Simulation summary

Compound; Space group; Case; Functional; Remark; Calculated minimum direct band gap [eV]; experiment
InN3Sc2; Immm; -; PBE; -; 1.629; -
B1 sodium fluoride; -; under biaxial strain of -1% in the (111) plane; PBE0@PBE; -; 9.086; unstrained NaF (Fm-3m): band gap 11.5 eV
beta-Ge3N4; P63/m; +1.2% uniaxial strain along [1-100]; HSE06@PBE; -; 3.554; -
trigonal tellurium; -; under biaxial strain of +1.5% in the (10-10) plane; MS2; doubtful: the gap is so narrow that the bands may be crossed or inverted; 0.063; unstrained Te (P3121): band gap 0.33 eV
IrSb3; Im-3; +0.8% uniaxial strain along [111]; PBEsol; -; 0.152; -
ordered Sn0.5Si0.5O2; Cmmm; under biaxial strain of +1.6% in the (100) plane; HSE06@PBE; -; 3.376; -
BiF10P; P-1; -; r2SCAN+D3(BJ); -; 2.551; -
NaYS2 (sodium yttrium sulfide); R-3m; -; HSE06@PBE; -; 4.283; -
Al3AsPSb; P3m1; -; GW (G0W0@PBE); -; 1.276; -
YScSi2O7; C2; -; WC; -; 4.891; -
CuIn5Se8; P-42m; under biaxial strain of -2% in the (001) plane; PBEsol; doubtful: the gap is so narrow that the bands may be crossed or inverted; 0.116; CuIn5Se8 (P-42m): band gap 1.32 eV (film)
β-Ga2Se3; Cc; -1.5% biaxial strain in the (001) plane; HSE06@PBE; -; 2.000; unstrained Ga2Se3 (β, Cc): band gap 1.98 eV (300 K, electrical)
GeHfO8Zr2; Pmm2; -; PBEsol; -; 1.120; -
Ca2O6PtTi; C2/m; under biaxial strain of +0.5% in the (010) plane; PBEsol; -; 1.142; -
As3Ga2In2Sb; Pm; under biaxial strain of +1% in the (001) plane; mBJ; -; 0.305; -
NiAs-type barium oxide; -; under biaxial strain of -1% in the (0001) plane; LDA; -; 2.435; unstrained BaO (NaCl type, Fm-3m): smallest direct gap 3.98 eV (single crystal, 2 K, direct gap at X point)
w-boron nitride; -; under biaxial strain of -3% in the (0001) plane; GW (G0W0@PBE); -; 9.970; BN (hexagonal (layered), P63/mmc): smallest direct gap 6.42 eV (film, 300 K, photocurrent excitation spectroscopy)
SnHfSiO6; P2; +1% biaxial strain in the (001) plane; PBE; -; 3.306; -
GaInSTe; Pmn2_1; uniaxially strained by -3% along [100]; revPBE+D3(BJ); doubtful; 1.420; -
NaNbCl6 (sodium hexachloroniobate); -; 2D sheet, in-plane εxx = εyy = +3%; HSE06@PBE; -; 4.022; -
SnSe (tin selenide); -; 2D sheet, in-plane εxx = εyy = +0.75%; HSEsol; -; 1.393; -
ClHNa2; R-3m; -; HSE06@PBE; -; 5.111; -
SiGe3O8; C2; -1.6% biaxial strain in the (010) plane; HSE06@PBE; -; 5.506; -
AlB2N3; Cmc21; at 8 GPa; optB88-vdW; -; 4.668; -